* In₃PAsSb (P3m1): PET-OMat-S (machine-learned potential) bulk modulus 44 GPa
* Cd₆S₂Se₃Te (P3m1): PET-OMAD-S+D3(BJ) (machine-learned potential) bulk modulus 56 GPa
* Ba₂TiO₄ (I4/mmm): MACE-MPA-0 (machine-learned potential) bulk modulus 107 GPa
* ordered In₀.₇₅Ga₀.₂₅H₃ (R3̄m): DFT-PBEsol bulk modulus 27 GPa
* PbCaNb₂O₆ (P4/mmm): SevenNet-0 (machine-learned potential) bulk modulus 165 GPa
* 2H-Au: DFT-PBE bulk modulus 138 GPa [observed: Au (fcc): bulk modulus 167 GPa (single crystal, 298 K, derived from measured single-crystal elastic constants)]
* HgZn₂S₂Se (Imm2): Stillinger-Weber (force field) bulk modulus 73 GPa
* LiNbO3-type MgTiO₃ (R3c): DFT-PBEsol bulk modulus 171 GPa [observed: MgTiO3 (R-3): bulk modulus 161 GPa (single crystal, high-pressure single-crystal X-ray diffraction)]
* ordered In₀.₂₅Ga₀.₇₅N (P3m1): PET-OMat-S (machine-learned potential) bulk modulus 147 GPa
* AlB3N2P2 (R3m): MACE-MPA-0 (machine-learned potential) bulk modulus 178 GPa
* Zn2TaNb3Ge4Sb2 (I4mm): SevenNet-l3i5 (machine-learned potential) bulk modulus 135 GPa
* Fe₂CoNi (P4/mmm): MACE-MPA-0 (machine-learned potential) bulk modulus 151 GPa
* VN (Fm3̄m), under 9 GPa pressure: DFT-PBEsol bulk modulus 382 GPa [observed: VN (Fm-3m): bulk modulus 267.7 GPa (film, from elastic constants measured by line-focus acoustic microscopy)]
* MgVHg₆ (P6̄m2): PET-OMat-S (machine-learned potential) (remark: doubtful: it relaxed to a cell whose proportions differ from the given one's by over 8%) bulk modulus 42 GPa
* LiPdCu (Imma): DFT-PBEsol bulk modulus 102 GPa
* B₂PN (P4̄m2): MACE-MPA-0 (machine-learned potential) (remark: doubtful: it relaxed to a cell whose proportions differ from the given one's by over 8%) bulk modulus 167 GPa
* rock salt PbSe (Fm3̄m): r2SCAN+rVV10 bulk modulus 56 GPa [observed: bulk modulus 54 GPa (cubic, from elastic constants)]
* TaAl (P4/mmm): SevenNet-0 (machine-learned potential) bulk modulus 184 GPa
* In2GaSb3 (I-4m2): DFT-PBEsol bulk modulus 45 GPa
* WMo (Cmme): DFT (LDA) bulk modulus 313 GPa
* ordered RuGe₀.₅Si₀.₅ (P4/mmm): PET-OMat-S (machine-learned potential) bulk modulus 226 GPa
* TiSiC₂ (P6₃mc): PET-OMat-S (machine-learned potential) bulk modulus 180 GPa
* CdZnSc₄O₈ (F4̄3m): MACE-MPA-0+D3(BJ) (machine-learned potential) bulk modulus 156 GPa
* ZrSiTe (P4/nmm): DFT (LDA) bulk modulus 94 GPa [observed: bulk modulus 40.9 GPa (single crystal, high-pressure single-crystal X-ray diffraction)]
* TiTaHfCo₉ (P4mm): SevenNet-0 (machine-learned potential) bulk modulus 179 GPa
* LaAgO₂ (R3̄m): optB88-vdW bulk modulus 94 GPa
* Sc₂Se₃ (R3̄m): PET-OMat-S+D3(BJ) (machine-learned potential) bulk modulus 39 GPa
* FeCoPtNi (Pmmm): optB88-vdW bulk modulus 213 GPa
* BN (F-43m): PET-MAD-S 1.6 (machine-learned potential) bulk modulus 363 GPa [observed: bulk modulus 369 GPa (cubic)]
* Ca3Ti2SnO9 (Amm2): MACE-MPA-0 (machine-learned potential) bulk modulus 96 GPa
* cubic CaSnO₃: DFT (LDA) bulk modulus 178 GPa [observed: CaSnO3 (Pnma): bulk modulus 166 GPa (powder, ultrasonic interferometry)]
* cubic ZrOS: DFT-PBE bulk modulus 131 GPa